Calculated properties

compound & symmetry & theory & remark & result & observed \\
\hline
Bi2YO3Cl3 & P2_1/m, #11 & DFT-HSE06 & - & computed least direct gap 4.46 eV & - \\
TiPdCa2O6 & P2_1/c, #14 & DFT-HSE06 & - & computed band gap 2.37 eV & - \\
TaHgS2 & P6_3/mmc, #194 & r2SCAN+rVV10 & - & least plasma energy over polarisations 1.72 eV; share of sunlight that a flat surface absorbs 59 %; plasmonic quality −ε1/ε2 at 633 nm 0.00; reflectance at 633 nm 26 %; transmittance of daylight through a film 10 nm thick 64 %; contrast of the reflectance between polarisations at 633 nm 15 points & - \\
CaIr3B4 & P63/m & r2SCAN+rVV10 & - & volume 11.0 Å³/atom & - \\
Ca3Au4Zn2Ga5 & Immm & DFT-r2SCAN & - & density 8.56 g/cm³; energy above competing phases 20 meV/atom; cohesive energy 3.21 eV/atom; states at Fermi level 0.42 per eV per atom & - \\
SbAsF6 & Fdd2, #43 & DFT-r2SCAN & without LO-TO splitting & highest zone-center phonon 701 cm-1 & - \\
orthorhombic perovskite cadmium titanium oxide & Pnma, #62 & r2SCAN+U & - & volume 11.0 Å³/atom & CdTiO3 (Pna21): volume = 11.03 Å³/atom (diffraction) \\
CsBrCl4 & C2/m, #12 & DFT-r2SCAN & - & formation energy -0.88 eV/atom & - \\
niobium dioxychloride & P2_1/m, #11 & r2SCAN+rVV10 & - & lowest optical vibration 63 cm⁻¹; highest vibration at Γ, with the longitudinal shift 943 cm⁻¹; total width of the hyperbolic ranges 605 cm⁻¹; lowest polar vibration 131 cm⁻¹ & - \\
Pt2YB & P6_222, #180 & DFT-r2SCAN & - & formation energy -1.10 eV/atom & - \\
Lu2CI2 & P-3m1, #164 & r2SCAN+rVV10 & - & hole mass in the heaviest direction 3.16 mₑ; holes' distance to the next band at their edge 0.00 eV; electrons' least distance to the next band, among the states near their edge 3.18 eV; holes' least distance to the next band, among the states near their edge 0.00 eV; mean hole mass within the layers 0.45 mₑ & - \\
LaGeB & I4_1md, #109 & DFT-PBEsol & - & formation energy -0.42 eV/atom & - \\
Cs2Se3S2 & P2_12_12_1, #19 & r2SCAN+rVV10 & - & density 4.01 g/cm³; energy above competing phases 39 meV/atom; cohesive energy 2.98 eV/atom & - \\
Ag3KSe2 & C2/m, #12 & DFT-HSE06 & - & formation energy -0.52 eV/atom & - \\
NiNa2Te2 & Cmc2_1, #36 & DFT-r2SCAN & - & formation energy -0.67 eV/atom & - \\
L12 PdCu3 & Pm-3m & anisotropic Eliashberg theory in PBEsol & - & superconducting temperature by anisotropic Eliashberg theory 0.0 K & - \\